Compound & Symmetry & System & Functional & Remark & Result & expt. \\
\hline
rock-salt thallium monochloride & Fm$\bar{3}$m, #225 & - & GGA-PBEsol & - & calculated energy gap 2.09 eV & TlCl (CsCl structure, Pm-3m): band gap 3.25 eV (4.2 K, indirect, X6+ to R6-) \\
Zr2SiN4 & Cc & - & SevenNet-0 (machine-learned potential) & - & E$_{form}$ -1.27 eV per atom & - \\
ordered NiSi$_{0.75}$Ge$_{0.25}$ & Pm, #6 & -1.5% isotropic strain within the (010) plane & PET-OMat-S (machine-learned potential) & - & cell volume per atom 12.4 Å³ per atom & - \\
tungstia & Pm$\bar{3}$m, #221 & uniaxially strained by +1% along [001] & GGA-PBEsol & - & calculated energy gap 0.51 eV & unstrained WO3 (P21/c): band gap 2.8 eV (approximate) \\
SnPbSeTe & P4/mmm, #123 & uniaxially strained by -3% along [001] & rev-vdW-DF2 & - & cell volume per atom 31.4 Å³ per atom & - \\
WZ indium monophosphide & - & uniaxially strained by +1% along [0001] & r²SCAN & - & mean transverse strain ε$_{trans}$ -0.213 % & - \\
ordered Si$_{0.25}$Ge$_{0.75}$O$_{2}$ & C2, #5 & uniaxially strained by +3% along [100] & CHGNet 0.3.0 (machine-learned potential) & - & cell volume per atom 15.4 Å³ per atom & - \\
Pt$_{3}$PdGe$_{2}$Si$_{2}$ & Pm, #6 & under uniaxial strain of +1.6% in the [100] direction, other dimensions fixed & GGA-PBEsol & - & density of states within about 0.2 eV of the Fermi energy 0.250 states/eV per atom; total energy per atom referenced to zero strain 2.857 meV/atom; σ$_{uniaxial}$ (tensile > 0) 3.803 GPa & - \\
cubic SrSnO3 & Pm-3m & - & MACE-MPA-0+D3(BJ) (machine-learned potential) & - & cell volume per atom 13.6 Å³ per atom & SrSnO3 (Pnma): volume 13.07 Å³/atom (diffraction) \\
RbCo2F7 & Cmmm & - & PBE+U & - & net magnetization 0.00 μB/atom & - \\
Al3PAs2 & Cm & - & PET-OMAD-S (machine-learned potential) & - & longitudinal acoustic velocity (polycrystalline average) 6.098 km s⁻¹; polycrystalline transverse sound velocity 3.382 km s⁻¹; Debye temperature from elastic wave velocities 400.0 K & - \\
Ga$_{4}$Al$_{2}$P$_{3}$As$_{3}$ & Cm, #8 & under uniaxial strain of +3% in the [010] direction, other dimensions fixed & GGA-PBEsol & - & electron band mass 0.08 m₀ & - \\
Sb$_{2}$SeTe$_{2}$ & - & two-dimensional (2D) nanosheet & GGA-PBEsol & - & calculated smallest valence-to-conduction band gap at the same k-point 0.876 eV & - \\
RhCo$_{2}$Ni & Pmm2, #25 & uniaxially strained by -2.4% along [010] & GGA-PBE & - & net magnetization 1.22 μB/atom & - \\
GaBN$_{2}$ & P$\bar{6}$m2, #187 & - & rev-vdW-DF2 & - & electron band mass 0.60 m₀ & - \\
bismuth iron oxide & R3c, #161 & - & PW91 & not the ground state & density of states within about 0.2 eV of the Fermi energy 0.646 states/eV per atom; spin polarisation near the Fermi level -60.35 %; largest single-site spin moment (m$_{max}$) 2.583 μ_B & ordered moment 3.9 μB (for Fe, give or take 0.2, including the spin that spreads onto neighbouring oxygen, at 5 K, by inelastic neutron scattering, on a single crystal) \\
germanium(IV) selenide & - & two-dimensional (2D) nanosheet & HSE & - & electron affinity χ 5.54 eV & - \\
NaSnO$_{3}$ & P4mm, #99 & - & SevenNet-0 (machine-learned potential) & - & cell volume per atom 15.4 Å³ per atom & - \\
ordered InP$_{0.8}$As$_{0.2}$ & I$\bar{4}$, #82 & - & GFN1-xTB (tight binding) & - & elastic modulus C$_{44}$ 30.38 GPa & - \\
TiPt$_{2}$S$_{2}$Se$_{4}$ & - & two-dimensional (2D) nanosheet, uniaxial Δa/a$_{0}$ = +2% at fixed transverse dimensions, with a the shortest lattice vector & GGA-PBE & doubtful & electron affinity χ 4.93 eV & - \\
FeCoNi & Imm2, #44 & under uniaxial strain of +2% in the [100] direction, other dimensions fixed & MEAM (force field) & - & total energy per atom referenced to zero strain 4.065 meV/atom; σ$_{uniaxial}$ (tensile > 0) 5.531 GPa & - \\
ordered AlAs$_{0.5}$Sb$_{0.5}$ & C222, #21 & uniaxially strained by -3% along [100] & LAK & - & calculated energy gap 1.57 eV & - \\
SnGeSiN$_{4}$ & Pm, #6 & - & SevenNet-l3i5 (machine-learned potential) & without LO-TO splitting & maximum zone-center phonon frequency (no LO-TO splitting) 937 cm^-1 & - \\
barium yttrium niobate & Fm$\bar{3}$m, #225 & - & revPBE & - & cell volume per atom 15.9 Å³ per atom & volume 14.99 Å³/atom (diffraction) \\
Cs$_{2}$LiBiBr$_{6}$ & P4/mmm, #123 & - & GGA-PBEsol & - & electron band mass 0.17 m₀ & - \\
CTiO$_{4}$ & F$\bar{4}$3m, #216 & - & GGA-PBE & doubtful & direction-averaged hole mass m$_{h}$ (harmonic mean) 1.601 m₀ & - \\
Ru$_{2}$CoNiSi$_{8}$ & C2/m, #12 & - & MACE-MPA-0 (machine-learned potential) & - & cell volume per atom 14.1 Å³ per atom & - \\
In2BAl2N5 & R3m & - & rVV10 & - & direction-averaged hole mass m$_{h}$ (harmonic mean) 0.471 m₀ & - \\
TiIrO4 & P21/c & -1.5% uniaxial strain along [001] & r²SCAN & - & density of states within about 0.4 eV of the Fermi energy 0.363 states/eV per atom & - \\
rock-salt lithium bromide & - & - & GGA-PBE & - & direction-averaged optical dielectric constant 3.397; long-wavelength index of refraction (isotropic average) 1.843; Δn (n$_{e}$ − n$_{o}$) 0.000 & electronic permittivity 3.17, refractive index 1.784 (NaCl type, at 589 nm, 291 K) \\
Rb$_{3}$K$_{3}$Ag$_{2}$O$_{2}$ & P4mm, #99 & - & GGA-PBE & - & calculated energy gap 0.15 eV & - \\
TaV$_{3}$O$_{8}$ & Amm2, #38 & uniaxially strained by +0.5% along [010] & GGA-PBEsol & - & a-axis length 5.911 angstrom; unit cell dimension b 5.750 angstrom; length of lattice vector c 8.472 angstrom; crystallographic density D$_{x}$ 5.326 g cm⁻³; mean NN distance 1.819 angstrom; minimum distance from V to its nearest neighbors 1.680 angstrom & - \\